Calculated properties

r2SCAN meta-GGA run on VNa3O4 (space group Pnma) finished: ρ = 2.58 g/cc, decomposition energy (negative if stable) = -79 meV per atom, atomisation energy per atom = 4.75 eV per atom; vs experiment: VNa3O4 (cubic): density 2.722 g/cm³
r2SCAN meta-GGA run on KVO3·H2O (space group Pna21) finished: volume per atom = 12 Å3/atom
Our DFT code (PBEsol) run on Si: the Si(001) surface with 2 Br and 2 Si added, structure 56336d finished: energy relative to the starting structure = -0.31 eV
r²SCAN+rVV10 run on BaO2H2 (space group Cm) finished: formation energy = -1.9 eV per atom; vs experiment: BaO2H2 (phase not stated): formation enthalpy -944.7 kJ/mol (298 K)
Our DFT code (PBEsol) run on BN: monolayer hexagonal BN with 2 B and 2 O added, and 1 N removed, structure 5ade3f finished: energy relative to the starting structure = -0.38 eV
a hybrid's calculation of manganese's light (HSE06 ΔSCF on r²SCAN+U's structure, scaled to measurement) run on tetragonal inverse spinel SnMg2O4 finished: emission energy Eem of Mn²⁺ = 2.42 eV
r²SCAN+rVV10 run on chalcopyrite CuBTe2 finished: volume per atom = 21 Å3/atom
r²SCAN+rVV10 run on CoYSi (space group Pnma) finished: largest atomic magnetic moment = 1.05 Bohr magnetons, saturation magnetic polarisation Js = 0.00 T, magnitude of the spin polarisation P at the Fermi energy = 0.0 %, energy advantage of parallel spin alignment over the best alternative arrangement = -35 meV per magnetic atom
PET-MAD, on a structure that it relaxed and DFT didn't run on MoAs(10-11) surface (space group P-6m2) finished: O adsorption energy from a machine-learned potential (structure relaxed with the same potential) = -1.02 eV
VASP (PBEsol, Makov-Payne) run on Sn in Al48N48 at +2% strain finished: energy depth of the (+/−) defect level = 0.566 eV, U parameter of the defect centre = -0.189 eV, Franck-Condon ionization energy = 1.70 eV
band alignment (HSE06, as a correction to r²SCAN+rVV10) run on β-Ga2O3(100) surface (space group C2/m), against: GaAs finished: barrier height for electron injection from GaAs (HSE06) = 0.02 eV, HSE06 valence band offset (hole barrier) from GaAs = 2.78 eV, lower of the HSE06 electron and hole injection barriers from GaAs = 0.02 eV
HSE06 hybrid DFT run on Ge6XeO12 (space group I-43m) finished: computed band gap = 5.3 eV
r²SCAN, of the electrons alone, at long wavelengths run on TaAlMg2O6 (space group R3) finished: n = 1.884, optical anisotropy Δn = 0.090
r2SCAN meta-GGA run on Heusler InPd2Mg(110) surface finished: vacuum work function = 4.3 eV
VASP (r²SCAN) run on +0.5%-strained InP with Zn doping of 1×10¹⁵ cm⁻³ (remark: the next with an even envelope) finished: energy gap to the next level = 23.2 meV
r²SCANh run on RhIrAs (space group F-43m) finished: formation energy = -0.4 eV per atom